Compound	Space group	Method	Volume [Å³ per atom]	expt.
Mn₂₄Fe₅	Fmm2	DFT-r2SCAN	14	-
lautite (CuAsS)	-	r2SCAN+rVV10	19	volume = 19.35 Å³/atom (298 K, diffraction)
La₅O₂NS₄	C2/m	DFT-HSE06	22	-
Sr₆Mg₇H₂₆	C2/m	DFT-r2SCAN	12	-